First-principles data

| Compound | Space group | Theory | Average volume per atom [Å3/atom] | experiment |
|---|---|---|---|---|
| Fe₃Re | P6₃/mmc | PBEsol | 11.0 | - |
| 4H-S₂Sn | - | CHGNet 0.3.0+D3(BJ) (machine-learned potential) | 22.5 | - |
| GaS | R-3m | PET-OMAD-S+D3(BJ) (machine-learned potential) | 20.2 | GaS (P63/mmc): volume = 21.57 Å³/atom (diffraction) |
| AsBGaN | P3m1 | PBEsol | 12.7 | - |
| F₃Lu | P-3m1 | PBE | 13.8 | - |
| InGaSSe | R3m | PET-OMat-S+D3(BJ) (machine-learned potential) | 25.1 | - |
| Ge₂NiPt | P2₁/m | LDA | 14.5 | - |
| antifluorite Li₂Se | - | LDA | 16.7 | volume = 18.05 Å³/atom (diffraction) |
| ordered Cd₀.₅Zn₀.₅Te | P3m1 | LDA | 30.4 | - |
| BaO₆PbZr₂ | P4/mmm | LDA | 14.0 | - |
| In2SbP | P3m1 | WC | 30.2 | - |
| ordered TaNbMo₀.₅W₀.₅P₃ | Amm2 | PBEsol | 15.1 | - |
| Si | - | PBEsol | 20.0 | volume = 20.02 Å³/atom (diffraction) |
| ilmenite-type LiNbO₃ | - | SevenNet-0 (machine-learned potential) | 11.7 | volume = 11.26 Å³/atom (diffraction) |
| ordered Na₁.₇₅Li₀.₂₅Se | P-43m | PBE+D3 | 25.1 | - |
| C₅Hf₂Nb₄ | C2 | PBE | 12.7 | - |
| 3R-CaSi₂ | - | SevenNet-0 (machine-learned potential) | 22.6 | CaSi2 (P-3m1): volume = 22.25 Å³/atom (diffraction) |
| BiS₃Sb | R3m | rev-vdW-DF2 | 25.2 | - |
| Ruddlesden–Popper CdCl₄Cs₂ | I4/mmm | PBE | 35.4 | volume = 33.36 Å³/atom (diffraction) |
| Hf2SnSiO8 | I-4m2 | PBEsol | 11.8 | - |
| Hg₂MgSe₆Zn₃ | P1 | PBEsol | 25.0 | - |
| AgBr₂Cl₃Li₄ | Immm | PET-MAD-S 1.6 (machine-learned potential) | 19.5 | - |
| H₂Li₂O₅Se | P2₁ | MACE-MPA-0 (machine-learned potential) | 12.0 | volume = 11.30 Å³/atom (293 K, diffraction) |
| Ta4Nb4CP7 | Imm2 | PET-OMat-S (machine-learned potential) | 15.6 | - |